First-principles data

Compound  Space group  System  Theory  Volume per atom [Å3/atom]  experiment
tetragonal lead dioxide  I4$_1$/amd  -3% biaxial strain parallel to (100)  DFT (PBEsol)  16  unstrained PbO2 (P42/mnm): volume 13.87 Å³/atom (diffraction)